Computed values

Crystal  Space group  Functional  Result  measured
orthorhombic ordered Sc0.875Ga0.125N  #65  PET-OMat-S (machine-learned potential)  GH 134.2 GPa; E_Hill 327.1 GPa; VRH Poisson's ratio 0.218; longitudinal wave speed cL in a polycrystal 9.063 km s⁻¹; transverse sound velocity vt of the polycrystalline aggregate 5.439 km s⁻¹; Debye characteristic temperature from elastic data 797.0 K  -
L12 TiPd3  #221  optPBE-vdW  atomic volume 15 Å^3/atom  volume = 13.94 Å³/atom (diffraction)